Calculated properties

With PBEsol, we obtain for nickel lithium silver hydride (Ni₂LiAg₃H₄) (Amm2, No. 38) a formation energy of 0.1 eV/atom.

Calculations on SiSn (Pmma, No. 51) ((001) in-plane biaxial strain of -0.75%) with PBE (remark: doubtful) yield a density of states within about 0.2 eV of the Fermi level of 0.075 states/eV per atom.

With r2SCAN, we obtain for hafnium zirconium titanium oxide (Hf₂ZrTiO₈) (Cm, No. 8) ((010) in-plane biaxial strain of -2%) a hole mass (harmonic mean over directions) of 2.623 m_e, an energy relative to the unstrained cell of 13.07 meV/atom and a mean in-plane stress, positive in tension of -7.890 GPa.

With MACE-MPA-0+D3(BJ) (machine-learned potential), we obtain for scandium bismuth oxide (ScBi₃O₆) (R3, No. 146) a formation energy of -2.0 eV/atom.

Calculations on niobium vanadium nitride (Nb₂VN₃) (Cm, No. 8) with PBE yield a density of states within about 0.2 eV of the Fermi level of 0.152 states/eV per atom.

Calculations on AlB₃N₄ (P4̄m2, No. 115) ((110) in-plane biaxial strain of -3%) with SCAN yield a mean electron effective mass of 0.38 m_e.

Calculations on YNbCS (R3m, No. 160) (at 3 GPa) with r2SCAN+rVV10 yield a density of states within about 0.2 eV of the Fermi level of 0.245 states/eV per atom and a mean Fermi velocity of 3.321 10⁵ m/s.

With PBE, we obtain for Al2AsSb (P3m1) a lowest optical phonon at the zone centre (negative if imaginary) of 55.87 cm⁻¹.

Calculations on SiSeI₂ (C2/m, No. 12) with LDA (remark: doubtful: it includes the strain energy of another functional's geometry) yield a formation energy of -0.2 eV/atom.

Calculations on calcium strontium titanium oxide (CaSrTi₂O₆) (Pmm2, No. 25) with PBE yield a formation energy of -3.1 eV/atom.

With PBE+U, we obtain for copper cobalt nickel oxide (Cu₂CoNiO₄) (C2/c, No. 15) a lattice constant a of 8.089 Å, a lattice constant b of 9.792 Å, a lattice constant c of 5.724 Å and a β of the conventional cell of 134.9 °.

Calculations on hafnium zirconium nitride (Hf₃Zr₂N₅) (R3̄m, No. 166) (+1% strain applied along the [11̄00] axis) with PBEsol yield a volume of 12 Å³/atom.

With PBEsol, we obtain for W2Cu (Fm-3m) a volume of 16 Å³/atom.

Calculations on lanthanum indium arsenide (LaInAs) (I4₁md, No. 109) with PBE yield a density of 6.440 g/cm³, a mean distance to the nearest neighbour of 2.931 Å, a lattice constant a of 4.148 Å, a lattice constant c of 19.70 Å and a mean distance from the As site to its 3 nearest neighbours of 2.890 Å.

Calculations on VAu₄Zn₉ intermetallic (C2/m, No. 12) with PBE yield a formation energy of -0.1 eV/atom.

With SevenNet-l3i5 (machine-learned potential), we obtain for strontium aluminum zirconium oxide (SrAl₂ZrO₆) (I4̄2m, No. 121) a volume of 10 Å³/atom.

Calculations on zinc blende SiGe (under +1.8% shear between [110] and [001]) with MACE-MPA-0 (machine-learned potential) yield an energy relative to the unstrained cell of 1.191 meV/atom and a shear stress of 0.982 GPa.

Calculations on SnSi₂Ge₃ (Imm2, No. 44) (-1% strain applied along the [010] axis) with LDA (remark: without LO-TO splitting) yield a highest zone-center phonon frequency of 407 cm-1.

With PET-OMAD-S (machine-learned potential), we obtain for titanium molybdenum nitride (TiMoN₂) (P6̄m2, No. 187) a bulk modulus of 253 GPa.

Calculations on Ta6CN2 (C2/m) with PET-OMat-S (machine-learned potential) yield a lowest optical phonon at the zone centre (negative if imaginary) of 81.82 cm⁻¹.

Calculations on cubic RuTe₂ with PBE yield a volume of 22 Å³/atom. Measurements on it find a volume of 21.75 Å³/atom (diffraction).

Calculations on Cd₅Se₂Te₃ (I4̄m2, No. 119) with CHGNet 0.3.0 (machine-learned potential) yield a volume of 34 Å³/atom.

Calculations on HfMo3N4 (P-3m1) with PET-MAD-S 1.6 (machine-learned potential) yield a formation energy of -0.7 eV/atom.

With PBE, we obtain for Fe3N (P6322) a net magnetic moment of 1.5 μB/atom. Measurements on Fe3N (P6322) find a saturation moment per atom of 1.51 μB (average per Fe atom).